Calculated properties

Calculations on skippenite (Bi₂Se₂Te) (space group R3̄m, rhombohedral) (+3.6% shear strain between [1-100] and [11-20]) with HSE06+D3(BJ) yield a calculated smallest direct gap of 0.943 eV, an energy relative to the unstrained cell of 3.834 meV/atom and a shear stress of 1.177 GPa. When unstrained Bi2Se2Te (alloy, R-3m) is measured, the band gap is 0.25 eV (ARPES at 10-80 K).
Calculations on O₂S₃Sb₂Sr₂ (space group C2/m, monoclinic) (+2.4% biaxial strain in the (001) plane) with r2SCAN meta-GGA yield a lowest optical phonon at the zone centre (negative if imaginary) of -103.9 cm⁻¹, a mean electronic relative permittivity of 7.778 and a long-wavelength refractive index (mean over directions) of 2.789.
With DFT (PBEsol), we obtain for H₆IrK₂Li (space group P3̄m1, trigonal) (remark: without LO-TO splitting) a top optical phonon of 1985 cm⁻¹.
Calculations on InRu₃Ti₂ (space group P4/mmm, tetragonal) with r2SCAN+rVV10 yield a calculated band gap of 0.00 eV.
With DFT (PBEsol), we obtain for BiNa₂O₆Ta (space group R3, rhombohedral) (+0.8% biaxial strain in the (10-10) plane) a static permittivity of 61.2.
With r2SCAN+D3(BJ), we obtain for C₂Ca₂La (space group R3̄m, rhombohedral) an energy of formation of 0.28 eV per atom.
Calculations on Ti2PtNiAl2 (space group P-6m2) with DFT (PBEsol) yield an elastic constant C33 of 205.9 GPa, an elastic constant C44 of 28.21 GPa, a Drude plasma energy (mean over directions) of 4.606 eV, a Drude plasma energy (in the basal plane) of 2.973 eV, a Drude plasma energy (along c) of 6.780 eV and a resistivity times mean free path, ρλ (mean over directions) of 9.605 10⁻¹⁶ Ω m².
With DFT (PBEsol), we obtain for ordered Hf₀.₅Zr₀.₅O₂ (space group C2/m, monoclinic) (remark: doubtful: two programs disagree under PBEsol) a mean lattice thermal conductivity at 300 K of 9.718 W/(m K) and a mean lattice thermal conductivity at 300 K with a single isotope of each element of 9.762 W/(m K).
With HSE06 hybrid DFT, we obtain for Al₇Ba₂Si (space group P4̄m2, tetragonal) a calculated band gap of 0.00 eV.
With DFT (PBEsol), we obtain for InAl2As3 (space group Imm2) a volume of 24.5 Å³ per atom.
Calculations on B₂CaGeO₆ (space group R3̄, rhombohedral) with DFT-LDA (remark: without LO-TO splitting) yield a top optical phonon of 1257 cm⁻¹.
Calculations on Cl₆PdSr (space group R3̄, rhombohedral) with DFT (PBEsol) yield a static permittivity of 8.5.
Calculations on ordered In₀.₆Al₀.₄P (space group I4̄m2, tetragonal) with r2SCAN meta-GGA yield a volume of 23.5 Å³ per atom.
Calculations on ordered Mo₀.₇₅W₀.₂₅O₂ (space group Pm3̄m, cubic) with HISS yield a bulk modulus of 331 GPa.
Calculations on MgCdZn3S5 (space group R3m) (+1% biaxial strain in the (0001) plane) with r2SCAN meta-GGA yield a static permittivity of 8.5.
Calculations on Pb₄Se₂SnTe₃ (space group R3m, rhombohedral) (-4.5% biaxial strain in the (0001) plane) with DFT (PBEsol) yield an energy relative to the unstrained cell of 26.43 meV/atom and a mean in-plane stress, positive in tension of -2.974 GPa.
Calculations on AuHf₄N₂Sn (space group P6̄m2, hexagonal) with DFT (PBEsol) yield an energy of formation of -1.17 eV per atom.
With r2SCAN meta-GGA, we obtain for Co₃NbTi₄ (space group P4/mmm, tetragonal) (remark: doubtful: the cells may be in different spin or electronic states, so their differences needn't come from the stated change) an energy of formation of -0.30 eV per atom.
With rev-vdW-DF2, we obtain for Hf2PdAl3 (space group R-3m) a volume of 17.0 Å³ per atom.
Calculations on CaGaInS₄ (space group P4/nbm, tetragonal) with DFT (PBEsol) yield a volume of 22.3 Å³ per atom.
Calculations on ordered Mg₀.₂₅Cd₀.₇₅Ge₂ (space group R3̄m, rhombohedral) with DFT-LDA yield a density of states within about 0.4 eV of the Fermi level of 0.312 states/eV per atom and an energy of mixing from MgGe2 and CdGe2 in the R-3m structure of 4.436 meV/atom.
With DFT-LDA, we obtain for AsNiSe (space group Pmn2₁, orthorhombic) an energy of formation of -0.31 eV per atom.
Calculations on LaMgSn (space group I4/mmm, tetragonal) with DFT (PBEsol) yield a volume of 27.9 Å³ per atom.
With r2SCAN meta-GGA, we obtain for Lu₃S₂Te (space group P3̄m1, trigonal) (on the lattice of La3TeS2) a mean distance to the nearest neighbour of 2.955 Å and a mean distance from the Lu site to its 6 nearest neighbours of 3.061 Å.